Task: estimate the AM05 result for Ba2SnTiO6 (Fm-3m).
Answer: theoretical direct gap E$_{g}$,dir 2.725 eV

Task: estimate the GGA-PBE result for PtNiSi$_{2}$ (#4).
Answer: DOS within ~0.4 eV of E$_{F}$ 0.293 states/eV per atom

Q: What does GGA-PBEsol give for SrFeCO2 (P4/mmm)?
A: The volume is 11.4 Å³/atom.

Q: What does GGA-PBE give for LuGaYN3 (Imm2)?
A: The distance from Y to its farthest first-shell neighbor is 2.427 Å.

Q: What does SevenNet-0 (machine-learned potential) give for Hf$_{3}$WC$_{4}$ (#166)?
A: The shear modulus (VRH average) is 117.4 GPa, the VRH Young's modulus is 308.0 GPa, the elastic stiffness constant C$_{11}$ is 430.0 GPa, the elastic stiffness constant C$_{12}$ is 187.1 GPa, the elastic stiffness constant C$_{13}$ is 208.5 GPa and the elastic stiffness constant C$_{33}$ is 388.4 GPa.

Task: estimate the DFT-LDA result for HfZrSe4 (P-3m1).
Answer: volume 23.3 Å³/atom

Task: estimate the GGA-PBE result for Pb$_{2}$TiSnO$_{6}$ (#99) (ε$_{biax}$ = +3.6% in the (110) plane).
Answer: direction-averaged hole mass m$_{h}$ (harmonic mean) 0.646 m₀

Measurements on unstrained LaCo5 (P6/mmm) find a saturation moment per atom of 1.21 μB.
Q: What does GGA-PBE give for CaCu5-type LaCo5 (P6/mmm) (-2% biaxial strain in the (0001) plane)?
A: The magnetic moment per atom is 1.13 μB per atom.

Q: What does r2SCAN meta-GGA give for In$_{2}$BP$_{2}$As (#44)?
A: The formation enthalpy is -0.18 eV per atom.

Experimentally, unstrained CaMg2Bi2 (P-3m1) has a volume of 29.57 Å³/atom (173 K, diffraction).
Task: estimate the PET-OMat-S (machine-learned potential) result for CaMg2Bi2 (P-3m1) (+0.5% uniaxial strain along [1-100]).
Answer: volume 30.9 Å³/atom

Q: What does PET-MAD-S 1.6 (machine-learned potential) give for Zn$_{5}$S$_{2}$Se$_{2}$Te (#160) (ε$_{biax}$ = +1.6% in the (10$\bar{1}$0) plane)?
A: The volume is 23.0 Å³/atom.

Task: estimate the GW (G0W0@PBE) result for SiGeO4 (Cmmm) (on the lattice of TiGeO4).
Answer: theoretical E$_{gap}$ 2.65 eV